Computed values

Task: estimate the MACE-MPA-0 (machine-learned potential) result for C2TaW in R-3m.
Answer: volume per atom 10.8 Å³/atom

Q: What does PBE+U give for Cs3F5Ni in P4/mbm?
A: The calculated Eg sampled on the k-grid (possibly larger than the full-zone gap, set to 0 when less than 0.1 eV) is 3.31 eV.

Task: estimate the DFT (PBE) result for In2AlN3 in C2/m.
Answer: calculated E_gap 0.48 eV

Q: What does DFT (PBEsol) give for C3NNb4 in Pm-3m (at the lattice parameters of Zr4C3N)?
A: The nearest-neighbor distance averaged over all atoms is 2.322 Å and the mean Nb-site bond distance (CN = 6) is 2.322 Å.

Q: What does DFT (PBE) give for As4Ru in P2_1/c (biaxially strained by +2% in the (100) plane)?
A: The longest center-to-vertex distance in the As coordination polyhedron is 2.626 Å and the perpendicular strain ε⊥ along the (100) normal is -1.708 %.

Q: What does DFT (PBEsol) give for CoFe2Ni in Pmmm?
A: The total magnetic moment per atom is 1.75 μB/atom.

Task: estimate the DFT (PBEsol) result for IrO6Pb2Sr in Fm-3m (external pressure of 12 GPa).
Answer: volume per atom 13.7 Å³/atom

Q: What does vdW-DF2 give for BaCF2O3Zn in P6_3/m (biaxially strained by +3% in the (10-10) plane)?
A: The calculated direct band gap is 5.281 eV.

Task: estimate the DFT (PBE) result for CoIrSi2 in P2_1 (uniaxial strain ε = +2.4% along [001]).
Answer: ΔE vs. the undeformed cell 2.830 meV per atom and stress along the uniaxial loading direction (positive for tension) 3.013 GPa

Q: What does PET-MAD-S 1.6+D3(BJ) (machine-learned potential) give for CdHg4Te5 in R3m?
A: The E_form is -0.26 eV atom⁻¹.

Q: What does DFT (LDA) give for an isolated sheet of zirconium(IV) sulfide (ZrS2) (+2% in-plane biaxial strain)?
A: The lowest zone-centre optic mode frequency (negative when imaginary) is 157.7 cm^-1.

Task: estimate the PET-OMat-S (machine-learned potential) result for CsCuN2V in P-4m2 (remark: without LO-TO splitting).
Answer: maximum zone-center phonon frequency (no LO-TO splitting) 520 cm^-1

Q: What does DFT (PBE) give for HfPdTe4 in P2/m?
A: The electronic density of states near the Fermi level (within about 0.2 eV) is 0.494 states/eV per atom.

Task: estimate the vdW-DF-cx result for Ta2V3C5 in P-6m2 (on the lattice of Ta2Nb3C5).
Answer: total magnetic moment per atom 0.26 μB/atom

Q: What does PBE+D3(BJ) give for AlGa2N3 in P6_3mc?
A: The calculated direct band gap is 2.541 eV.
When AlGa2N3 (alloy, P63mc) is measured, the band gap is 4.09 eV (film, photoluminescence peak).

Q: What does DFT (PBE) give for Mg2STe in P3m1 (+2.4% biaxial strain in the (11-20) plane)?
A: The volume per atom is 29.1 Å³/atom.

Q: What does DFT (PBEsol) give for InO3Y in P3m1?
A: The E_form is -2.57 eV atom⁻¹.

Task: estimate the PBE+D3(BJ) result for Bi3SbSeTe5 in Pm (-0.8% uniaxial strain along [100]).
Answer: ΔE vs. the undeformed cell 0.318 meV per atom and stress along the uniaxial loading direction (positive for tension) -0.385 GPa

Q: What does PET-OMAD-S (machine-learned potential) give for GeO6Si2 in C222?
A: The volume per atom is 14.7 Å³/atom.

Q: What does DFT (PBEsol) give for FeMn2Ni4Pt in Pmm2 (biaxially strained by +1.5% in the (010) plane)?
A: The electronic density of states near the Fermi level (within about 0.2 eV) is 1.199 states/eV per atom, the spin polarization near EF is 21.56 %, the maximum spin magnetic moment on a single atom is 3.157 Bohr magnetons, the ΔE vs. the undeformed cell is 3.833 meV per atom and the mean in-plane stress σ∥ (positive = tensile) is 3.411 GPa.

Q: What does DFT (PBE) give for Ta6CN2 in P312?
A: The electronic density of states near the Fermi level (within about 0.2 eV) is 0.293 states/eV per atom.

Task: estimate the DFT (PBE) result for AsInPSb in Pmm2 (+1.5% biaxial strain in (010), no Poisson relaxation).
Answer: ΔE vs. the undeformed cell 2.536 meV per atom and mean in-plane stress σ∥ (positive = tensile) 0.925 GPa

Q: What does DFT (PBE) give for NbO6SnSr2 in P4/mmm?
A: The theoretical density is 5.744 g/cc, the nearest-neighbor distance averaged over all atoms is 2.207 Å, the unit-cell parameter a is 5.837 Å, the unit cell dimension c is 4.097 Å and the mean Sn-site bond distance (CN = 6) is 2.087 Å.

Task: estimate the MACE-MPA-0 (machine-learned potential) result for Co2Fe4Mn in Fmm2.
Answer: isotropic shear modulus μ (Hill approximation) 82.92 GPa and Hill-averaged Young's modulus 214.8 GPa